Computed values

[revPBE+D3] orthorhombic potassium niobium oxide (K4Nb6O17) in Pna21, No. 33: frequency of the highest optical mode at Γ with LO–TO splitting = 918 cm-1
[PBE+D3] ε-I4Te: ΔH_f = -0.09 eV atom⁻¹ [measured: I4Te (phase not stated): formation enthalpy = -41.1 kJ/mol (298 K)]
[MS2] wurtzite MgTe in P63mc: calculated min. direct gap = 3.15 eV [measured: band gap = 3.49 eV (β, wurtzite, direct)]
[vdW-DF-cx] rhombohedral zinc indium sulfide (Zn2In2S5) in R3m, No. 160: V/N = 21.8 Å³ per atom [measured: volume = 22.00 Å³/atom (diffraction)]
[HSE] A15 AuZr3: V/N = 20.9 Å³ per atom [measured: volume = 20.64 Å³/atom (diffraction)]
[r²SCAN+D3] orthorhombic O2Sb in Pna21, No. 33: V/N = 12.9 Å³ per atom [measured: volume = 12.81 Å³/atom (diffraction)]
[r²SCAN0] zinc blende CdS: V/N = 25.1 Å³ per atom [measured: volume = 24.81 Å³/atom (diffraction)]
[rVV10] NaCl-type BrNa: longitudinal sound velocity = 3.56 km s⁻¹, transverse sound velocity = 2.00 km s⁻¹, Debye characteristic temperature = 221 K [measured: longitudinal speed of sound = 3.284 km/s (298 K), transverse speed of sound = 1.885 km/s (298 K), Debye temperature = 224 K (calorimetric, from low-temperature T^3 dependence)]
[r²SCAN+rVV10] CoF2 in P42/mnm: V/N = 11.4 Å³ per atom [measured: volume = 11.69 Å³/atom (diffraction)]
[rev-vdW-DF2] hedenbergite (CaFeO6Si2): V/N = 11.2 Å³ per atom [measured: volume = 11.25 Å³/atom (diffraction)]
[RPBE] brannerite-type MgO6V2 (remark: it relaxed far from the starting structure): a-axis lattice constant = 10.421 Å, cell length b = 3.158 Å, cell length c = 9.754 Å, angle β between lattice vectors a and c = 108.83 deg [measured: a = 9.28, b = 3.501, c = 6.731 Å (powder, X-ray diffraction, on the paper's own axes)]
[BEEF-vdW] C15 ScIr2 in Fd-3m: ΔH_f = -0.72 eV atom⁻¹ [measured: formation enthalpy = -198.9 kJ/mol (powder, direct synthesis calorimetry)]
[HSE06+D3] orthorhombic potassium copper thorium sulfide (K3Cu3Th2S7) in Cmcm, No. 63: V/N = 22.2 Å³ per atom [measured: K3Cu3Th2S7 (Pbcn): volume = 23.32 Å³/atom (273 K, diffraction)]
[BEEF-vdW, with its ensemble's spread] tetragonal SeTl in I4/mcm, No. 140: ΔH_f = -0.28 eV atom⁻¹ [measured: formation enthalpy = -61 kJ/mol (α, 298.15 K, electrochemical cell)]
[B3LYP] antifluorite GeMg2: calculated min. direct gap = 2.03 eV [measured: smallest direct gap = 1.64 eV]
[RPBE] monoclinic AsCu4KS4 in P21, No. 4 (remark: it relaxed far from the starting structure): a-axis lattice constant = 6.732 Å, cell length b = 6.598 Å, cell length c = 10.478 Å, angle β between lattice vectors a and c = 106.76 deg